Calculated properties

* Cs3RbPb4 (space group Pmn2_1): an optimally tuned hybrid with spin-orbit coupling calculated band gap E_g 0.99 eV
* TaMo2O6 (space group Pc): r2SCAN+U calculated band gap E_g 1.07 eV
* BaHgSn (space group P6_3mc): HSE06 hybrid DFT calculated band gap E_g 0.00 eV
* bismuth orthoborate (space group Cc): HSE06 hybrid DFT calculated band gap E_g 4.69 eV
* calcium scandate (space group Cmcm): HSE06 hybrid DFT calculated band gap E_g 4.49 eV
* tetragonal YOCl (space group P4/nmm): HSE06 hybrid DFT calculated band gap E_g 6.49 eV
* Cs2KCuO2 (space group P4_2/mnm): r2SCAN meta-GGA calculated band gap E_g 1.49 eV
* CaCrF4 (space group Fddd): r2SCAN+U calculated band gap E_g 2.84 eV
* Ni2O2F (space group C2/m): r2SCAN meta-GGA calculated band gap E_g 0.00 eV
* NbVB4 (space group P6/mmm): r2SCAN meta-GGA calculated band gap E_g 0.00 eV
* HfSnSeS2 (space group Pnma): HSE06 hybrid DFT calculated band gap E_g 1.38 eV
* MgAl2S4 (space group R3m): DD-r2SCANH calculated band gap E_g 1.74 eV [observed: MgAl2S4 (Pnma): band gap 4.33 eV (single crystal, 13 K, optical absorption)]
* LaLu3O6 (space group R3): r2SCANh calculated band gap E_g 5.45 eV
* argutite (germanium oxide): r2SCAN meta-GGA calculated band gap E_g 2.51 eV [observed: band gap 4.68 eV (rutile)]
* CrRu2O6 (space group P42/mnm): DFT (PBEsol) calculated band gap E_g 0.00 eV
* LiZrPtAl (space group F-43m): r2SCAN meta-GGA calculated band gap E_g 1.50 eV
* SrCaCl2F2 (space group P4mm): HSE06 hybrid DFT calculated band gap E_g 7.21 eV
* Tl2MgS2 (space group P-3m1): HSE06 hybrid DFT calculated band gap E_g 0.96 eV
* LuHfNbO6 (space group P-1): HSE06 hybrid DFT calculated band gap E_g 4.94 eV
* half-Heusler TiPtGe: r2SCAN meta-GGA calculated band gap E_g 1.09 eV
* Sr2RhTaO6 (space group I4/m): r2SCAN+rVV10 calculated band gap E_g 1.59 eV
* Rb3AgO (space group Pm-3m): HSE06 hybrid DFT calculated band gap E_g 1.00 eV
* CsCuTh(CN2)3 (space group P6_3): r2SCANh calculated band gap E_g 3.18 eV
* Nd2O2(O2) (space group C2/m): HSE06 hybrid DFT (remark: 4f levels left out) calculated band gap E_g 5.26 eV